First-principles data

formula & space group & system & measured & theory & remark & result \\
\hline
TiPt6Pd & P4/mmm, #123 & at a pressure of 10 GPa & - & DFT (r2SCAN) & - & lowest zone-centre optic mode frequency (negative when imaginary) 91.72 cm-1 \\
Pt4TeS3Se4 & Cm & - & - & DFT (LDA) & doubtful: it includes the strain energy of another functional's geometry & ΔH_f -0.43 eV per atom \\
stannite Cu2CdSiTe4 & - & - & - & MS1 & - & average volume per atom 27.6 Å³ per atom \\
Ba2CuAgN & P4/mmm, #123 & - & - & hybrid DFT (HSE06) & - & ΔH_f -0.21 eV per atom \\
Ge6S5Se & C2/m, #12 & - & - & DFT-PBEsol & - & lowest zone-centre optic mode frequency (negative when imaginary) -91.12 cm-1 \\
Bi2SO6 & Ccce, #68 & - & - & DFT (r2SCAN) & - & average volume per atom 13.3 Å³ per atom \\
CrCuTe4 & P2/m, #10 & - & - & hybrid DFT (HSE06) & - & total magnetic moment per atom 0.51 μB per atom \\
HfTiGe & I4/mmm & - & - & DFT (r2SCAN) & - & lowest zone-centre optic mode frequency (negative when imaginary) 95.44 cm-1 \\
ZrTi2S3Se3 & P3m1, #156 & - & - & r2SCAN+SOC & - & mean density of states in a window of roughly ±0.2 eV centred on E_F 0.138 states/eV per atom \\
AlB2-type HfB2 & - & +0.75% (10-10) biaxial strain & - & DFT (r2SCAN) & - & lowest zone-centre optic mode frequency (negative when imaginary) 432.9 cm-1 \\
LaYCo & Immm, #71 & [100] axis strained uniaxially by +0.8% & - & PET-OMat-S (machine-learned potential) & - & lowest zone-centre optic mode frequency (negative when imaginary) 38.41 cm-1 \\
CsLiGeF6 & P312, #149 & -3% (0001) biaxial strain & - & DFT (r2SCAN) & - & E_strain 5.469 meV/atom; average in-plane stress (tensile positive) -1.849 GPa \\
Ag2CdPbS2Se2 & Fmm2, #42 & - & - & MACE-MPA-0 (machine-learned potential) & - & average volume per atom 27.8 Å³ per atom \\
N & P42/mnm & - & - & rVV10 & doubtful: two programs disagree under rVV10 & average volume per atom 19.7 Å³ per atom \\
ordered TlOCl0.5I0.25Br0.25 & Fmm2, #42 & - & - & r2SCAN+D3(BJ) & - & average bond length from I to its 2 closest atoms 2.885 Å \\
InGaAl2P3Sb & Cm & - & - & GFN1-xTB (tight binding) & - & bulk modulus 68 GPa \\
Pt2CoAl3 & P4/mmm & - & - & DFT (r2SCAN) & - & mean density of states in a window of roughly ±0.2 eV centred on E_F 0.481 states/eV per atom \\
ScZrN2 & P4/mmm, #123 & [110] axis strained uniaxially by -1.5% & - & AM05 & - & mean density of states in a window of roughly ±0.2 eV centred on E_F 0.220 states/eV per atom; mean magnitude of the group velocity on the Fermi surface 8.791 10⁵ m/s \\
TaMoAs2 & Imm2, #44 & -2% (100) biaxial strain & - & hybrid DFT (HSE06) & - & theoretical E_g 0.00 eV \\
NaBiHf2O6 & R3, #146 & - & - & hybrid DFT (HSE06) & - & lowest zone-centre optic mode frequency (negative when imaginary) 95.58 cm-1 \\
HfPt2Ga & P6_3/mmc, #194 & with the lattice vectors of TiPt2Ga & - & HSEsol & - & mean density of states in a window of roughly ±0.2 eV centred on E_F 0.305 states/eV per atom \\
BaSiF6 & Fm-3m, #225 & - & BaSiF6 (R-3m): formation enthalpy = -677.42 kcal/mol & DFT (LDA) & - & ΔH_f -3.73 eV per atom \\
YInCO & P63mc & - & - & TPSSh & - & average volume per atom 15.7 Å³ per atom \\
ordered Al0.25Ga0.75Se2 & P1, #1 & - & - & r2SCAN+D3(BJ) & - & hole effective mass m_h* harmonically averaged over directions 2.171 m0; max. Γ phonon freq. (computed cell) 423.4 cm-1; energy of mixing ΔE_mix (reference states: GaSe2 and AlSe2, both in space group P-1) 1.123 meV/atom \\
CuAg & I4_1/amd, #141 & - & - & DFT-PBEsol & - & average volume per atom 14.1 Å³ per atom \\
BaGeF6 & Fm-3m, #225 & - & - & hybrid DFT (HSE06) & - & theoretical E_g 8.67 eV \\
K2TlGaSe6 & Cm, #8 & - & - & hybrid DFT (HSE06) & - & average volume per atom 30.7 Å³ per atom \\
Ca2IrH5 & I4mm, #107 & - & - & PET-OMAD-S (machine-learned potential) & without LO-TO splitting & top zone-centre optical mode 1949 cm-1 \\
MoIr & P4/mmm & - & MoIr (Pmma): volume = 14.64 Å³/atom (diffraction) & PET-OMAD-S (machine-learned potential) & - & average volume per atom 14.5 Å³ per atom \\
LaCu2Pt3 & Cmmm, #65 & - & - & DFT-PBEsol & without LO-TO splitting & top zone-centre optical mode 250 cm-1 \\
zincblende CdSe & - & [111] axis strained uniaxially by -0.8% & - & DFT (r2SCAN) & - & E_strain 0.401 meV/atom; uniaxial stress (tension positive) -0.466 GPa \\
Fe7Co & R-3m, #166 & - & - & rSCAN & - & theoretical E_g 0.00 eV \\